formula; space group; system; method; remark; result; experiment
NbHfSiO6; Imm2; -; MACE-MPA-0 (machine-learned potential); without LO-TO splitting; ω_max(Γ) 666 cm^-1; -
Bi2Co2BaO; P4/mmm; -; LAK; -; theoretical band gap 0.00 eV; -
SnMgO3; R32; -; PBEsol; -; mean atomic volume 11.3 Å^3/atom; -
AlF3; Pm-3m; -2% biaxial strain in the (001) plane; PET-MAD-S 1.6 (machine-learned potential); -; mean atomic volume 11.2 Å^3/atom; unstrained AlF3 (R-3c): volume = 10.92 Å³/atom (diffraction)
YLi2; Fd-3m; -; MACE-MPA-0 (machine-learned potential); -; "polycrystalline longitudinal sound velocity 3.167 km s⁻¹; transverse sound velocity v_t of the polycrystalline aggregate 1.684 km s⁻¹; elastic-constant Debye temperature T_D 195.8 K"; -
CuGaAsCl; I212121; -0.8% biaxial strain in the (100) plane; PBE; -; "elastic strain energy 0.551 meV per atom; mean in-plane stress σ_∥ (positive = tensile) -0.411 GPa"; -
Al2PSb; R3m; on the lattice of Al2PAs; PET-OMat-S (machine-learned potential); without LO-TO splitting; ω_max(Γ) 473 cm^-1; -
Ni2PdCoSi2Ge2; Pm; -; PBEsol; -; electronic DOS in a window of about ±0.2 eV centered on the Fermi energy 0.289 states/eV per atom; -
CaSrO2; Pnma; -; PBE0@PBE; -; theoretical direct band gap 5.503 eV; -
NbZrHfN3; P-3m1; -; PBEsol; -; electronic DOS in a window of about ±0.4 eV centered on the Fermi energy 0.386 states/eV per atom; -
willemite-II Si3N4; I-43d; +1.2% uniaxial strain along [111]; MACE-MPA-0 (machine-learned potential); -; "elastic strain energy 2.154 meV per atom; tension-positive uniaxial stress 5.866 GPa"; -
WHfO4; Pc; -; PET-OMAD-S (machine-learned potential); -; bulk modulus 242 GPa; -
NaCsF2; R-3m; -; PBE; -; average electron effective mass 0.44 m_e; -
Co; Fm-3m; +1.5% uniaxial strain along [111]; PBE; -; mean atomic volume 11.0 Å^3/atom; unstrained Co (Fm-3m): volume = 11.13 Å³/atom (291 K, diffraction)
Zr5C2N3; C2/m; on the lattice of Ti5C2N3; LAK; -; theoretical band gap 0.00 eV; -
PtTaS3Se; -; free-standing 2D crystal; PBE; -; theoretical band gap 0.00 eV; -
24R-SiC; -; +2.4% biaxial strain in the (0001) plane; LDA; -; "cell parameter a 3.141 Å; c lattice constant 59.89 Å; density 3.123 g/cm^3; mean nearest-neighbour (NN) spacing 1.886 Å; shortest C–neighbor distance in the first coordination shell 1.884 Å; longest C–neighbour distance in the first coordination sphere 1.915 Å"; "unstrained SiC (21R, R3m): a = 3.073, c = 52.78 Å (300 K); unstrained SiC (hexagonal, P63mc): density = 3.16 g/cm³"
BiAgK2; Cmcm; +0.75% uniaxial strain along [100]; PBEsol; -; average electron effective mass 0.16 m_e; -
Cd6SiGeO2; Imm2; -; PBE; -; mean atomic volume 19.7 Å^3/atom; -
Sn2NiAuAg4; P-4m2; -; PBEsol; -; mean atomic volume 17.3 Å^3/atom; -
MnFe; P4/mmm; -4.5% biaxial strain in the (100) plane; r2SCAN; doubtful; "electronic DOS in a window of about ±0.2 eV centered on the Fermi energy 1.369 states/eV per atom; average electron speed at the Fermi level 3.529 10⁵ m/s"; -
Al8NiCuTa2; P4/mmm; -; r2SCAN; -; mean atomic volume 18.6 Å^3/atom; -
AgBiF4; Cmmm; -; PBE; -; theoretical direct band gap 1.619 eV; -
InCuI4; P2/m; -; LDA; -; mean atomic volume 31.4 Å^3/atom; -
Hg3SSeTe; Imm2; -; Stillinger-Weber (force field); -; minimum optical phonon frequency ω_min at the Γ point (imaginary modes negative) 49.50 cm^-1; -
NbVO4; I41md; -; vdW-DF-cx; -; theoretical band gap 0.00 eV; -
Ga2PAs; Pm; +2.4% biaxial strain in the (010) plane; PBE; doubtful: the gap is so narrow that the bands may be inverted; m_h* (harmonic average over directions) 0.061 m_e; -
MoHfN2; P-6m2; -4.5% biaxial strain in the (0001) plane; PBEsol; -; "electronic DOS in a window of about ±0.2 eV centered on the Fermi energy 0.336 states/eV per atom; average electron speed at the Fermi level 5.120 10⁵ m/s; elastic strain energy 108.2 meV per atom; mean in-plane stress σ_∥ (positive = tensile) -34.11 GPa"; -
Ga2InP3; P3m1; -; LDA; -; bulk modulus 81 GPa; -
zinc-blende BeSe; -; -2% uniaxial strain along [110]; MS2; -; theoretical direct band gap 5.089 eV; unstrained BeSe (zincblende, F-43m): smallest direct gap = 5.5 eV (direct gap at zone centre)
Zn2SSe; P3m1; +4.5% biaxial strain in the (0001) plane, other dimensions held; PBEsol; -; "elastic strain energy 38.63 meV per atom; mean in-plane stress σ_∥ (positive = tensile) 6.183 GPa"; -
Al6Pt6W; Cm; -; PBE; -; electronic DOS in a window of about ±0.4 eV centered on the Fermi energy 0.401 states/eV per atom; -